Relaxed structures from a DFT study of interstitial Ta in MgAl2O4 (Fd-3m)

They can include metastable forms and reference structures, such as a clean host or a free molecule. Learned potentials proposed many of the starting structures, and made any amorphous part.

A periodic cell (Al24Mg12O48Ta, charge +1, atomic moments summing to 1.4 μB), relaxed in r2SCAN with forces of up to 0.35 eV/Å left:
85
Lattice="-8.0847 -4.0424 4.0424 -4.0424 4.0424 8.0847 -4.0424 8.0847 -4.0424" pbc="T T T"
Al -5.97 7.995 -2.071
Al -3.989 6.003 -1.982
O -5.81 6.042 -1.867
O -3.775 1.946 -0.071
Al -1.855 1.983 -0.13
O -9.999 4.099 -0.114
O -4.12 6.175 -0.061
O -5.943 7.972 -0.132
Al -8.052 4.052 0.002
Al -6.037 6.053 0.003
O -7.952 5.96 0.112
O -6.153 4.115 0.151
Mg -7.073 1.051 0.98
Mg -7.066 9.098 1.02
Mg -11.26 4.963 1.14
O -3.652 -0.61 1.629
Al -3.695 2.322 1.701
O -1.915 1.934 1.774
O -10.189 1.925 1.899
O -7.998 4.205 1.915
O -6.17 5.97 1.908
Al -6.108 4.052 2.048
Al -8.063 6.104 2.023
O -10.017 6.218 1.999
O -8.176 -0.071 2.109
O -4.135 3.984 2.121
O -8.221 8.014 2.148
O -12.233 3.845 2.192
O -6.183 2.169 2.303
Ta -4.748 0.441 2.72
Mg -9.105 3.08 3.014
Mg -5.038 7.087 3.008
Mg -5.779 -1.773 3.747
O -8 -1.88 3.87
O -9.964 -0.127 3.908
O -5.968 4.072 3.945
O -8.237 6.209 3.907
O -10.04 8.012 3.943
Al -8.109 0.076 4.023
Al -10.127 6.107 4.041
Al -8.092 8.116 4.034
Al -12.126 4.037 4.08
Al -4.058 4.053 4.069
O -10.225 4.201 4.13
O -12.019 5.961 4.138
O -6.158 8.212 4.121
O -6.238 0.186 4.216
O -8.062 1.969 4.19
Al -6.205 2.245 4.176
O -4.327 2.166 4.174
O -7.945 10.017 4.158
Mg -11.06 1.054 5.026
Mg -7.103 5.155 5.064
Mg -11.178 9.245 5.095
O -8.008 0.123 5.914
O -3.906 4.205 5.941
O -10.223 5.988 5.944
O -7.907 8.166 5.933
Al -8.166 2.019 6.041
O -6.267 1.972 6.009
Al -10.107 4.09 6.048
O -12.022 4.202 5.963
Al -6.103 0.083 6.117
O -10.045 2.196 6.147
O -8.193 3.96 6.122
Al -12.126 6.105 6.054
O -5.854 6.193 6.111
O -14.046 6.214 6.181
O -12.237 8 6.165
Mg -4.976 3.005 6.998
Mg -9.094 7.113 7.024
Mg -9.045 -0.97 7.087
O -8.247 2.06 7.839
Al -10.096 2.05 8.049
O -9.946 3.98 7.951
Al -8.003 4.005 7.963
O -12.262 6.221 7.973
O -11.987 1.935 8.15
O -6.036 4.168 8.111
Al -14.146 6.077 8.073
O -10.244 0.092 8.156
O -10.187 1.928 9.947
Al -12.073 2.066 10.013
Al -10.097 0.008 10.05
Al -14.103 4.053 10.061

A periodic cell (Al24Mg12O48Ta, atomic moments summing to 0.7 μB), relaxed in r2SCAN with forces of up to 0.59 eV/Å left:
85
Lattice="-8.0847 -4.0424 4.0424 -4.0424 4.0424 8.0847 -4.0424 8.0847 -4.0424" pbc="T T T"
Al -3.969 6.127 -1.999
O -5.925 6.235 -2.008
O -4.185 6.198 -0.166
O -5.97 8.002 -0.183
O -10.017 3.974 -0.144
Al -8.069 4.065 -0.079
Al -6.05 6.053 -0.126
Al -2.049 2.073 -0.014
O -6.171 4.137 -0.045
O -7.972 5.99 -0.01
O -3.956 1.9 0.101
Mg -7.046 9.137 0.946
Mg -7.133 1.043 0.966
Mg -11.112 5.094 0.969
O -6.092 5.921 1.679
O -7.963 4.202 1.778
O -3.934 0.107 1.878
O -2.142 1.909 1.862
Al -6.067 4.066 1.898
Al -8.02 6.129 1.882
Al -2.011 0.028 1.986
Al -10.083 0.08 2.046
O -10.156 2.024 1.968
Al -4.07 2.032 1.972
O -10.01 6.337 1.973
O -8.18 -0.086 2.147
O -5.982 2.153 2.059
O -4.154 3.93 2.075
O -12.218 3.995 2.115
O -8.203 8.09 2.067
Mg -5.1 -0.979 2.987
Mg -9.049 3.176 3.073
Mg -5.328 6.955 3.122
O -7.387 6.392 3.615
Al -10.404 6.43 3.776
O -10.058 8.232 3.783
O -8.208 -1.877 3.933
Al -6.112 2.067 3.933
O -4.171 2.137 3.869
O -5.965 3.939 3.864
O -9.998 -0.082 3.952
Al -8.103 0.031 4.03
Al -4.074 4.041 3.971
O -6.179 0.198 4.095
Al -12.167 4.017 4.076
O -12.096 5.98 4.143
Al -8.012 8.107 4.089
O -8.009 1.914 4.151
O -6.068 8.339 4.238
O -7.883 9.998 4.219
O -10.33 3.904 4.357
Ta -8.474 5.343 4.744
Mg -11.171 1.053 4.992
Mg -11.156 9.151 5.081
Mg -6.291 4.327 5.762
O -7.969 0.139 5.945
Al -6.014 0.157 5.946
O -6.202 2.099 5.889
O -12.25 4.097 6.004
O -4.116 4.137 5.955
O -7.908 8.319 6.019
Al -8.18 1.996 6.065
Al -12.181 6.016 6.112
O -12.258 7.954 6.117
Al -10.406 3.899 6.203
O -10.347 5.736 6.217
O -14.085 6.2 6.183
O -5.956 6.206 6.19
O -10.078 2.04 6.256
O -8.257 3.857 6.251
Mg -9.064 7.03 6.927
Mg -9.179 -0.966 7.026
Mg -4.974 2.863 7.212
O -8.253 2.109 7.996
O -12.27 6.233 7.978
Al -10.158 1.969 8.133
O -10.077 3.84 8.061
Al -8.169 4.032 8.112
O -6.191 4.155 8.054
Al -14.105 6.12 8.145
O -10.284 0.073 8.226
O -12.071 1.891 8.205
O -10.273 1.863 10.022
Al -10.144 -0.026 10.113
Al -12.151 2.065 10.109

A periodic cell (Al24Mg12O48Ta, atomic moments summing to 2 μB), relaxed in r2SCAN with forces of up to 0.32 eV/Å left:
85
Lattice="-8.0847 -4.0424 4.0424 -4.0424 4.0424 8.0847 -4.0424 8.0847 -4.0424" pbc="T T T"
Al -4.001 6.088 -2.019
O -5.922 6.222 -1.988
O -4.177 6.171 -0.173
O -5.95 7.999 -0.178
O -10.011 3.966 -0.126
Al -6.056 6.073 -0.101
Al -2.039 2.056 -0.017
Al -8.084 4.078 -0.039
O -6.191 4.156 0.007
O -7.968 5.99 0.015
O -3.944 1.883 0.101
Mg -7.014 9.148 0.936
Mg -7.129 1.034 0.978
Mg -11.122 5.091 0.957
O -6.088 5.938 1.702
O -3.922 0.1 1.895
O -2.129 1.903 1.863
Al -6.055 4.085 1.923
O -7.988 4.223 1.851
Al -8.017 6.148 1.932
O -10.026 6.399 1.869
Al -10.099 0.036 2.02
Al -1.998 0.024 1.989
O -10.202 1.971 1.967
Al -4.054 2.024 1.974
O -5.97 2.164 2.037
O -8.179 8.099 2.048
O -8.187 -0.091 2.14
O -4.123 3.919 2.061
O -12.197 3.98 2.123
Mg -5.092 -0.986 3.002
Mg -9.09 3.11 3.046
Mg -5.321 6.94 3.149
Al -10.434 6.554 3.644
O -7.367 6.396 3.675
O -10.06 8.346 3.704
O -5.906 3.935 3.81
O -8.208 -1.875 3.931
O -10.013 -0.09 3.933
Al -6.111 2.085 3.901
O -4.154 2.129 3.862
Al -8.111 0.034 4.013
Al -4.046 4.032 3.971
Al -8.006 8.118 4.006
O -6.183 0.228 4.05
O -8.021 1.924 4.137
Al -12.149 4.015 4.074
O -12.083 5.991 4.137
O -6.064 8.346 4.216
O -7.901 10.01 4.196
O -10.303 3.862 4.396
Ta -8.694 5.381 4.782
Mg -11.152 1.051 4.997
Mg -11.141 9.144 5.09
Mg -6.399 4.411 5.616
O -6.21 2.125 5.833
O -7.971 0.145 5.925
Al -5.994 0.209 5.881
O -4.094 4.135 5.948
O -7.967 8.217 5.945
O -12.221 4.1 6.008
Al -8.175 1.995 6.07
Al -12.162 6.024 6.123
O -12.236 7.952 6.142
Al -14.179 8.051 6.082
O -14.068 6.198 6.191
O -5.933 6.206 6.196
O -10.075 2.011 6.282
O -8.282 3.829 6.291
Al -10.397 3.854 6.266
O -10.32 5.713 6.309
Mg -9.185 -0.957 7.012
Mg -9.098 7.052 7.055
Mg -5.009 2.886 7.174
O -8.245 2.09 8.014
O -12.268 6.241 8.008
O -10.072 3.813 8.107
Al -8.153 4.008 8.131
O -6.188 4.148 8.087
Al -14.114 6.115 8.136
O -10.262 0.061 8.24
O -12.048 1.885 8.21
Al -10.137 1.949 8.161
O -10.259 1.849 10.044
Al -12.142 2.051 10.113

A periodic cell (Al24Mg12O48Ta, charge -2, atomic moments summing to 0.7 μB), relaxed in r2SCAN with forces of up to 0.38 eV/Å left:
85
Lattice="-8.0847 -4.0424 4.0424 -4.0424 4.0424 8.0847 -4.0424 8.0847 -4.0424" pbc="T T T"
Al -4.072 5.981 -2.035
O -6.016 6.096 -1.964
O -4.224 5.96 -0.176
O -6.041 7.908 -0.203
O -10.003 3.917 -0.069
Al -1.923 2.016 0.005
Al -8.099 3.993 0.015
Al -6.085 5.985 -0.019
O -6.185 4.068 0.133
O -7.976 5.897 0.098
O -3.713 2.356 0.288
Mg -3.347 4.29 0.681
Mg -7.014 9.054 1.03
Mg -7.102 1.1 1.069
Mg -11.102 5.008 1.078
O -3.914 0.111 1.902
O -10.217 1.87 1.884
O -8.01 4.098 1.936
O -6.206 5.914 1.919
Al -2.058 -0.052 1.991
O -2.077 1.858 1.972
Al -8.089 6.035 2.011
O -8.109 -0.179 2.052
Al -4.046 2.012 2.094
O -12.335 3.864 2.054
Al -6.113 3.998 2.095
O -9.961 6.204 2.063
O -8.159 7.96 2.131
O -5.941 2.121 2.198
O -4.269 3.895 2.288
Mg -5.028 -1.074 2.972
Mg -4.934 7.044 2.993
Mg -9.154 2.994 3.167
O -9.815 -0.131 3.82
O -10.503 4.283 3.784
O -8.115 -1.965 3.931
Al -12.324 4.35 3.85
Al -10.187 6.103 3.949
O -8.236 6.144 3.903
O -9.988 7.996 3.886
Al -7.968 -0.065 3.966
O -7.867 1.779 3.985
O -4.154 2.07 3.999
O -6.024 3.856 4.004
O -12.141 6.176 4.036
Al -8.084 8.036 4.042
O -6.058 0.061 4.11
Al -6.053 1.972 4.053
O -6.161 8.138 4.131
Al -4.12 3.964 4.15
O -7.995 9.939 4.16
Mg -6.964 5.174 4.991
Mg -11.199 9.052 4.975
Ta -10.809 2.608 5.404
O -12.394 4.281 5.675
O -10.319 6.055 5.819
O -7.835 0.023 5.855
Al -8.268 1.906 5.886
O -6.219 1.901 5.935
Al -6.016 0.005 6.014
Al -12.212 6.098 5.989
O -7.97 8.102 5.962
O -3.975 4.101 6.072
Al -14.203 8.081 6.117
O -10.031 0.962 6.16
O -14.108 6.199 6.216
O -5.885 6.176 6.199
O -12.283 7.991 6.189
Al -9.711 4.388 6.393
O -7.94 4.506 6.41
Mg -9.242 -0.757 6.93
Mg -5.119 2.971 7.1
Mg -9.13 6.886 7.104
Al -10.285 1.881 7.908
O -8.287 2.162 7.889
O -12.269 6.142 7.935
Al -8.008 4.025 8.134
O -9.657 4.758 8.115
Al -14.164 6.032 8.086
O -6.161 4.158 8.231
O -10.318 0.01 8.343
O -12.212 1.757 8.302
O -10.236 1.904 9.945
Al -12.116 1.972 10.115
Al -14.077 4.005 10.067

A periodic cell (Al24Mg12O48Ta, charge -2, atomic moments summing to 0.6 μB), relaxed in r2SCAN with forces of up to 0.32 eV/Å left:
85
Lattice="-8.0847 -4.0424 4.0424 -4.0424 4.0424 8.0847 -4.0424 8.0847 -4.0424" pbc="T T T"
Al -4.194 6.164 -2.1
Al -2.176 4.248 -1.91
O -6.048 6.223 -1.92
O -9.919 3.881 -0.219
Al -8.046 4.019 -0.065
O -4.225 6.209 -0.127
O -6.014 7.997 -0.091
Al -2.154 2.107 0.027
Al -6.112 6.103 0.001
O -4.053 1.921 0.101
O -6.193 4.177 0.118
O -7.98 5.959 0.097
Mg -7.125 9.167 0.994
Mg -7.18 0.845 1.074
Mg -10.458 4.368 1.726
O -10.427 2.243 1.815
O -4.07 0.085 1.908
O -8.092 4.158 1.893
O -6.192 5.968 1.933
Al -2.149 0.046 2.02
O -2.332 1.884 1.951
Al -4.181 1.984 1.987
Al -6.093 4.045 2.037
Al -8.083 6.113 2.006
O -6.07 2.155 2.141
O -4.23 3.88 2.068
O -12.355 4.005 2.132
O -8.178 8.003 2.127
O -9.968 6.213 2.152
O -8.563 0.768 2.461
Mg -5.224 -1.047 3.023
Mg -8.928 2.704 2.988
Mg -5.045 7.161 3.047
Ta -7.357 -2.675 3.42
O -4.191 2.09 3.847
O -8.177 6.218 3.927
O -9.99 7.989 3.947
O -10.243 -0.031 4.006
Al -3.923 3.928 3.952
Al -12.177 4.048 4.02
O -5.91 3.988 3.954
O -10.183 4.115 3.96
Al -10.078 6.079 4.023
Al -8.118 8.15 4.029
Al -8.075 0.167 4.121
Al -6.023 2.097 4.11
O -11.975 5.925 4.113
O -8.051 10.035 4.084
O -6.137 0.243 4.215
O -6.258 8.296 4.169
O -7.844 2.094 4.355
O -8.458 -1.613 4.546
Mg -7.071 5.102 5.045
Mg -11.154 9.124 5.016
Mg -11.231 1.103 5.155
Al -13.919 7.866 5.709
O -3.604 3.739 5.758
O -11.94 4.091 5.89
O -10.146 5.893 5.901
O -7.88 0.275 6.04
O -6.045 2.012 6.031
Al -10.043 4.003 6.013
O -8.08 8.333 5.95
Al -6.029 0.084 6.078
Al -7.952 2.121 6.136
O -9.91 2.154 6.107
O -13.877 6.027 6.108
Al -12.019 5.968 6.07
O -12.074 7.83 6.117
O -8.17 4.011 6.179
O -6.133 6.418 6.153
Mg -8.933 -1.178 6.734
Mg -4.983 3.27 7.068
Mg -9.127 7.111 7.052
O -10.05 -0.032 7.909
O -11.911 1.713 7.913
O -8.138 2.192 7.941
O -9.996 3.902 7.922
Al -10.014 1.939 8.003
Al -14.177 6.075 7.993
O -12.198 6.145 7.968
Al -8.147 4.072 8.092
O -6.297 4.203 8.211
Al -12.366 2.431 9.568
O -9.827 1.593 9.818

A periodic cell (Al24Mg12O48Ta, charge -1), relaxed in r2SCAN with forces of up to 0.19 eV/Å left:
85
Lattice="-8.0847 -4.0424 4.0424 -4.0424 4.0424 8.0847 -4.0424 8.0847 -4.0424" pbc="T T T"
Al -3.97 6.127 -1.983
O -5.938 6.231 -1.994
O -4.206 6.206 -0.151
O -5.987 8.003 -0.177
O -10.028 3.961 -0.147
Al -8.054 4.049 -0.093
O -6.147 4.134 -0.079
Al -6.073 6.053 -0.104
Al -2.039 2.079 -0.017
O -7.987 5.96 0.032
O -3.942 1.901 0.098
Mg -7.13 1.066 0.96
Mg -11.139 5.077 0.953
Mg -7.072 9.092 0.986
O -7.897 4.089 1.731
O -6.099 5.895 1.698
O -3.927 0.101 1.883
O -2.126 1.908 1.862
Al -6.033 4.05 1.865
O -10.14 6.418 1.865
Al -2.01 0.021 1.99
Al -4.044 2.025 1.974
O -10.155 2.054 1.973
O -5.939 2.146 2.039
Al -8.084 6.003 2.014
O -8.169 -0.073 2.145
Al -10.068 0.101 2.054
O -4.121 3.925 2.067
O -12.227 3.986 2.119
O -8.206 8.024 2.131
Mg -5.09 -0.99 3.019
Mg -9.069 3.262 3.064
Mg -5.34 6.949 3.137
O -7.23 6.346 3.726
Al -10.37 6.452 3.691
O -10.171 8.29 3.712
O -5.935 3.933 3.841
O -8.209 -1.869 3.923
Al -6.113 2.085 3.908
O -4.15 2.129 3.874
O -9.985 -0.069 3.951
Al -8.101 0.056 4.023
Al -4.055 4.035 3.967
O -6.175 0.235 4.068
O -8.012 1.955 4.119
Al -12.173 4.022 4.085
O -12.079 5.975 4.138
Al -8.044 8.035 4.161
O -7.905 9.969 4.235
O -6.055 8.348 4.258
O -10.356 3.857 4.408
Ta -8.514 5.402 4.714
Mg -11.156 1.075 4.982
Mg -11.167 9.151 5.08
Mg -6.295 4.354 5.723
O -8.013 0.186 5.902
Al -6.027 0.179 5.923
O -6.198 2.12 5.853
Al -8.187 2.022 6.043
O -12.275 4.102 6.012
O -4.112 4.133 5.956
Al -12.183 6.018 6.093
O -12.271 7.957 6.114
O -7.872 8.337 6.086
Al -10.427 3.895 6.224
O -8.236 3.879 6.235
O -10.355 5.715 6.238
O -14.104 6.195 6.176
O -5.936 6.211 6.201
O -10.08 2.045 6.275
Mg -9.055 7.019 6.886
Mg -9.152 -0.959 7.021
Mg -4.988 2.841 7.209
O -8.25 2.133 7.993
O -12.278 6.224 7.953
Al -10.144 1.974 8.142
O -10.073 3.844 8.075
Al -8.162 4.04 8.106
O -6.182 4.152 8.064
Al -14.117 6.113 8.147
O -10.269 0.077 8.226
O -12.058 1.891 8.212
O -10.264 1.863 10.031
Al -10.151 -0.034 10.113
Al -12.143 2.072 10.112

A periodic cell (Al24Mg12O48Ta, charge -1), relaxed in r2SCAN with forces of up to 0.34 eV/Å left:
85
Lattice="-8.0847 -4.0424 4.0424 -4.0424 4.0424 8.0847 -4.0424 8.0847 -4.0424" pbc="T T T"
Al -4.086 6.041 -2.061
O -6.019 6.139 -1.959
O -4.228 6.14 -0.185
O -6.055 7.955 -0.201
O -9.997 3.905 -0.06
Al -1.93 2.062 0.047
Al -8.098 3.991 0.014
Al -6.112 6.056 -0.026
O -6.082 4.108 0.117
O -7.969 5.889 0.088
O -3.764 2.218 0.185
Mg -3.745 4.218 0.269
Mg -7.044 9.079 1.03
Mg -7.076 1.061 1.063
Mg -11.103 5.035 1.058
O -3.937 0.154 1.887
O -10.229 1.884 1.895
O -7.973 4.092 1.916
O -6.201 5.93 1.908
Al -10.055 -0.012 2.024
Al -2.071 -0.006 1.982
O -2.1 1.914 1.951
O -12.347 3.906 2.027
Al -8.073 6.028 2.024
Al -10.026 8.089 1.97
O -8.148 -0.14 2.11
Al -4.015 2.046 2.075
Al -6.078 4.025 2.083
O -9.936 6.193 2.058
O -8.144 7.95 2.146
O -5.917 2.143 2.16
O -4.186 3.939 2.182
Mg -5.014 -1.051 2.976
Mg -4.94 7.018 3.014
Mg -9.141 2.988 3.153
O -10.475 4.239 3.784
O -9.917 -0.049 3.906
Al -12.295 4.276 3.866
Al -10.202 6.072 3.91
O -8.225 6.129 3.934
O -9.985 7.972 3.907
O -8.145 -1.909 3.958
Al -7.994 -0.005 4.023
Al -6.018 1.985 4.038
O -4.137 2.112 3.97
O -5.975 3.885 3.968
O -12.156 6.127 4.031
O -6.049 0.092 4.102
O -7.842 1.853 4.057
Al -4.096 3.989 4.136
Al -8.09 8.02 4.068
O -6.176 8.124 4.178
O -7.997 9.919 4.174
Mg -6.962 5.131 5.027
Mg -11.185 9.067 4.992
Ta -10.846 2.349 5.395
O -12.315 4.205 5.709
O -10.329 5.953 5.752
O -7.783 0.029 5.875
O -6.158 1.905 5.95
Al -8.119 2.022 5.964
Al -12.229 6.055 5.967
O -3.97 4.115 6.099
Al -14.206 8.064 6.144
O -8.01 8.126 6.092
O -14.096 6.169 6.234
O -5.931 6.194 6.243
O -12.263 7.961 6.189
O -9.815 1.106 6.333
O -7.98 4.084 6.255
Al -9.823 4.263 6.263
Mg -9.211 -0.742 6.942
Mg -5.099 2.988 7.134
Mg -9.303 6.746 7.105
O -12.238 6.137 7.937
Al -10.247 1.878 8.014
O -8.28 2.217 7.968
O -9.694 4.766 7.954
Al -8.015 4.087 8.111
Al -14.151 6.015 8.102
O -6.171 4.193 8.213
O -12.202 1.774 8.348
O -10.316 0 8.374
O -10.238 1.912 9.977
Al -12.134 1.984 10.158

A periodic cell (Al24Mg12O48Ta, charge +2, atomic moments summing to 2.3 μB), relaxed in r2SCAN with forces of up to 0.28 eV/Å left:
85
Lattice="-8.0847 -4.0424 4.0424 -4.0424 4.0424 8.0847 -4.0424 8.0847 -4.0424" pbc="T T T"
Al -2.052 4.07 -1.968
Al -4.02 6.067 -2.036
Al -5.991 8.143 -2.013
O -6.058 6.188 -1.923
O -10.003 3.95 -0.145
O -4.148 6.174 -0.131
O -5.906 7.969 -0.107
Al -1.999 2.066 0.031
Al -8.057 4.019 0.041
Al -6.033 6.031 0.011
O -3.888 1.955 0.141
O -6.15 4.13 0.096
O -7.942 5.912 0.118
Mg -11.083 5.085 0.987
Mg -7.066 9.086 0.973
O -3.866 0.162 1.91
O -10.212 1.918 1.897
O -2.088 1.95 1.941
O -7.97 4.125 1.912
O -6.197 5.89 1.86
Al -6.069 4.021 2.012
Al -8.088 6.042 1.982
Al -10.046 8.073 2.005
Ta -6.043 0.088 2.101
Al -3.961 2.134 2.061
O -12.212 3.922 2.107
O -9.968 6.159 2.121
O -8.126 7.958 2.119
O -8.219 -0.091 2.175
O -5.861 2.201 2.221
O -4.124 4.013 2.159
Mg -4.258 -1.778 2.369
Mg -5.165 6.955 2.912
Mg -9.068 3.008 3.022
O -8.132 6.156 3.907
O -9.901 7.91 3.877
O -8.195 -1.864 3.964
O -9.996 -0.066 3.967
O -4.114 2.196 3.973
Al -12.105 4.042 4.029
O -5.926 4.001 3.961
Al -10.053 6.037 4.011
Al -8.027 8.056 4.01
Al -6.039 2.122 4.142
Al -4.044 4.085 4.051
O -7.955 9.972 4.137
Al -8.122 0.051 4.153
O -6.218 0.204 4.223
O -7.967 1.961 4.217
O -10.213 4.132 4.159
O -11.993 5.946 4.158
O -6.018 8.217 4.151
Mg -10.953 8.997 4.887
Mg -11.099 1.062 5.065
Mg -7.056 5.079 5.075
O -10.194 5.969 5.922
O -7.967 8.196 5.926
O -7.955 0.148 6.038
O -6.152 1.94 6.032
Al -10.053 4.065 6.032
O -3.944 4.2 5.95
Al -12.112 6.131 6.015
Al -8.047 2.046 6.097
O -11.992 4.163 6.084
O -14.025 6.212 6.122
O -12.229 8.132 6.127
O -9.954 2.159 6.196
O -8.156 3.952 6.201
O -5.96 6.213 6.202
Mg -9.079 -0.99 7.118
Mg -5.01 3.063 7.097
Mg -9.083 7.057 7.085
O -12.254 6.241 7.892
Al -10.097 2.006 8.043
O -9.955 3.957 7.961
Al -8.002 4.119 8.049
O -8.172 2.173 8.105
Al -14.165 6.125 8.059
O -10.229 0.156 8.191
O -12.011 2.064 8.214
O -6.127 4.193 8.209
Mg -11.877 4.455 8.332
O -10.228 1.92 9.986
Al -10.135 -0.004 10.093
Al -12.172 2.006 10.161

A periodic cell (Al24Mg12O48Ta, charge -1), relaxed in r2SCAN with forces of up to 0.42 eV/Å left:
85
Lattice="-8.0847 -4.0424 4.0424 -4.0424 4.0424 8.0847 -4.0424 8.0847 -4.0424" pbc="T T T"
Al -4.113 6.005 -1.984
Al -2.363 3.892 -1.861
O -6.037 6.183 -1.902
O -10.221 4.224 -0.327
O -4.215 6.212 -0.124
O -6.009 7.995 -0.137
O -3.999 1.88 0.135
Al -2.086 1.966 0.063
Al -8.055 3.974 0.129
Al -6.054 6.107 0.071
O -6.078 4.301 0.228
O -7.927 5.909 0.205
Mg -11.195 5.1 1.046
Mg -7.121 9.108 0.965
Mg -6.312 0.301 1.691
O -4.131 0.076 1.925
Al -2.089 -0.044 2.038
O -2.204 1.855 1.954
Al -4.083 2.059 2.038
O -6.135 6.086 1.98
O -12.295 3.901 2.08
Al -6.046 4.133 2.068
O -7.89 4.285 2.056
Al -8.036 6.116 2.07
O -10.005 6.218 2.058
O -8.211 8.018 2.13
O -8.256 -0.169 2.197
O -10.368 1.671 2.196
O -5.958 2.157 2.169
O -4.148 3.957 2.152
Mg -9.075 2.971 2.856
Mg -5.046 7.288 3.071
Mg -5.007 -1.218 3.176
O -4.186 2.164 3.934
Al -10.139 6.039 3.947
O -8.272 6.195 3.902
O -10.048 7.991 3.878
O -8.278 -1.919 3.96
O -10.095 -0.205 4.033
O -6.198 0.093 4.032
Al -6.102 2.063 4.034
Al -12.118 4.037 3.957
O -5.965 3.959 3.963
O -10.212 4.121 3.975
Al -4.083 4.088 4.031
Al -8.181 -0.012 4.068
O -8.007 1.892 4.148
O -12.053 5.947 4.085
Al -8.146 8.053 4.096
O -8.06 10.006 4.143
O -6.33 7.891 4.407
Mg -11.194 1.055 5.009
Mg -7.138 5.106 4.991
Mg -11.139 9.076 5.042
O -10.164 5.878 5.747
O -11.961 4.074 5.781
O -7.994 0.088 5.932
O -6.189 1.896 5.914
Al -10.097 4.036 5.919
O -3.997 4.221 5.907
O -14.209 6.405 5.927
Al -6.077 0.008 6.042
Al -8.109 2.011 6.025
O -8.257 8.131 6.023
O -10.002 2.13 6.091
O -8.184 3.912 6.121
Al -12.151 5.986 6.071
O -12.274 8.007 6.191
O -6.061 6.083 6.281
Mg -5.133 3.075 7.031
Mg -9.155 -1.002 7.072
Mg -9.413 6.937 7.19
O -11.29 6.321 7.79
Al -14.432 6.436 7.754
O -8.21 2.114 7.926
O -9.999 3.919 7.896
Al -10.172 2.072 7.962
Al -8.12 4.022 8.02
O -10.241 0.223 8.121
O -12.073 1.944 8.17
O -6.25 4.11 8.235
Ta -12.572 5.38 8.761
O -10.261 2.105 9.907
Al -10.095 0.167 9.975
Al -12.251 2.017 10.094
